Calculated properties

Compound	Space group	System	expt.	Method	Remark	Result
Heusler ZrPd2Al	-	-	-	v2-sregTM	-	density of states within about 0.2 eV of the Fermi energy 0.692 states/eV per atom; average band velocity magnitude at E_F 3.840 10⁵ m/s
CdZn2HgSeTe3	Cm	-	-	DFT-PBEsol	-	enthalpy of formation -0.4 eV per atom
Pt3Ag	C2/m	-	Pt3Ag (Pm-3m): volume 14.83 Å³/atom (diffraction)	EAM (force field)	-	V/N 15 Å3/atom
B4AsP3	P-43m	-	-	AM05	doubtful	static relative permittivity 10
CaSn2	Cmcm	-	-	MS0	doubtful	density of states within about 0.2 eV of the Fermi energy 0.591 states/eV per atom
TiPd3Zn2	P4/mmm	-	-	r2SCAN+D3(BJ)	-	V/N 14 Å3/atom
Y4ScAlN6	C2/m	-	-	DFT-HSE06	-	enthalpy of formation -1.6 eV per atom
PdNiBi	P-62m	-	-	DFT-PBEsol	-	V/N 17 Å3/atom
Y2BiSbO8	Cmmm	-	-	mBJ	-	hole effective mass (harmonic mean over directions) 2.850 m_e
chalcopyrite lithium indium sulfide	-	-	-	DFT (LDA)	-	hole effective mass (harmonic mean over directions) 0.597 m_e
Ba2SeF2	I4/mmm	-	-	LDA+SOC	-	calculated bandgap energy 2.5 eV
TlAsTe2	R3m	-	-	MACE-MPA-0 (machine-learned potential)	-	lowest Γ-point phonon frequency excluding acoustic modes (imaginary reported as negative) 35.73 cm⁻¹
zircon-type titanium orthosilicate	-	-	-	DFT-PBEsol	-	directionally averaged lattice thermal conductivity κ_L at 300 K 9.688 W m-1 K-1; κ_ph(300 K) perpendicular to the c axis 9.922 W m-1 K-1; c-axis component of the lattice thermal conductivity tensor at 300 K 9.221 W m-1 K-1; isotropic average of the lattice thermal conductivity tensor at 300 K in the absence of isotopic disorder 9.749 W m-1 K-1
ZrTe4	P4/mcc	-	-	DFT (LDA)	-	density of states within about 0.2 eV of the Fermi energy 0.309 states/eV per atom
ZrIBr2	Ama2	-	-	vdW-DF-cx	-	V/N 31 Å3/atom
Ba2MgF6	I4/mmm	-	-	OFR2	-	calculated bandgap energy 7.0 eV
rutile germanium oxide	P4_2/mnm	-2.25% biaxial strain in the (110) plane, other dimensions held	unstrained GeO2 (P42/mnm): electronic permittivity 4.4 (along c); unstrained GeO2 (crystalline, 6-coordinated Ge, P42/mnm): refractive index 2.016 (at 589 nm, mean over crystal directions if anisotropic)	DFT-r2SCAN	-	lowest Γ-point phonon frequency excluding acoustic modes (imaginary reported as negative) 136.9 cm⁻¹; average electronic part of the relative permittivity 3.838; static refractive index n(0) averaged over directions 1.959
Ra3SrO4	Cmmm	-	-	DFT-HSE06	-	calculated bandgap energy 3.1 eV
palladium (Pd)	Fm-3m	-0.8% uniaxial strain along [111]	-	optB88-vdW	-	product of resistivity and electron mean free path in the ab plane 4.519 10⁻¹⁶ Ω m²; ρλ figure of merit for c-axis transport 4.057 10⁻¹⁶ Ω m²; ΔE vs. the undeformed cell 0.478 meV per atom; longitudinal stress in uniaxial tension (+) or compression (−) -1.332 GPa
ReFePt	P3m1	-	-	DFT-HSE06	not the ground state	density of states within about 0.2 eV of the Fermi energy 0.491 states/eV per atom; spin polarization near the Fermi level 3.39 %; largest local spin magnetic moment μ_spin 3.299 μB
Ti2GaN	R-3m	-	-	BEEF-vdW	-	product of resistivity and electron mean free path in the ab plane 16.11 10⁻¹⁶ Ω m²; ρλ figure of merit for c-axis transport 15.42 10⁻¹⁶ Ω m²
Ga3Al3P2Sb4	P3m1	-0.75% uniaxial strain along [11-20]	-	DFT-PBEsol	-	ΔE vs. the undeformed cell 0.291 meV per atom; longitudinal stress in uniaxial tension (+) or compression (−) -0.580 GPa
B1 magnesium selenide	-	-	-	DFT-PBEsol	without LO-TO splitting	highest Γ-point phonon frequency 190 cm⁻¹
WNi3In2	P4/mmm	-	-	MS0	-	enthalpy of formation 0.0 eV per atom
zinc chromate(VI) (ZnCrO4)	P2/c	-	-	DFT-r2SCAN	-	hole effective mass (harmonic mean over directions) 1.224 m_e
LaRu2GeSi	I4mm	-	-	r2SCAN+rVV10	-	V/N 18 Å3/atom
TiPt4Al3	I4/mmm	-	-	DFT-r2SCAN	-	calculated bandgap energy 0.0 eV
CsRb3Tl2In2Te4	Pm	-	-	DFT-PBEsol	-	bulk modulus B_0 15 GPa
AgCuZnAl	P4mm	-	-	DFT-HSE06	-	calculated bandgap energy 0.0 eV
C40 niobium disilicide	-	-	resistivity 39.2 μΩ cm (CrSi2 type, single crystal, in the basal plane, 298 K), resistivity 22.01 μΩ cm (single crystal, along c, 293 K)	DFT-r2SCAN	-	ρ_ph(300 K) in the ab plane 40.65 μΩ-cm; phonon contribution to the c-axis resistivity at 300 K 21.74 μΩ-cm; total EPC strength λ 0.369; electronic mean free path at T = 300 K 7.769 nm
Au4Pb4BiSb3	P-43m	-	-	DFT-PBEsol	-	maximum phonon frequency at Γ (simulation cell) 116.9 cm⁻¹; formation energy referenced to the F-43m phases of AuPbSb and AuPbBi 0.692 meV per atom
Ca3MgPBiI2	Pm	-	-	DFT-r2SCAN	-	enthalpy of formation -1.4 eV per atom